NaCl-type PuBi
functional: BEEF-vdW
remark: not the ground state
density of states within about 0.2 eV of the Fermi level: 3.157 states/eV per atom
mean Fermi velocity: 0.972 10⁵ m/s
spin polarisation near the Fermi level: 90.97 %
largest spin moment on one atom: 5.155 μB
experiment: ordered moment 0.5 μB (for Pu)

Y-Zn-Al compound Y2Zn2Al, (100) film, film thickness ~10 Å, plane indexed on the ordered lattice, La replacing the outermost Y atoms
functional: HSE06 hybrid DFT
density of states within about 0.2 eV of the Fermi level: 0.800 states/eV per atom

Fe-Co compound Fe6Co [R-3m], (0001) surface plane, film thickness 11.3 Å
functional: HSE06 hybrid DFT
density of states within about 0.2 eV of the Fermi level: 0.376 states/eV per atom
spin polarisation near the Fermi level: -32.96 %
largest spin moment on one atom: 3.244 μB

Heusler YAu2In [Fm-3m], (110) surface plane, film thickness 9.7 Å
functional: r2SCAN meta-GGA
density of states within about 0.2 eV of the Fermi level: 0.543 states/eV per atom